How well do first-principles methods describe C5H4N2O2 (Pnma)?

Volume
- calculated, r2SCAN+rVV10: 9.59 Å³/atom
- experiment: 10.10 Å³/atom (150 K, diffraction)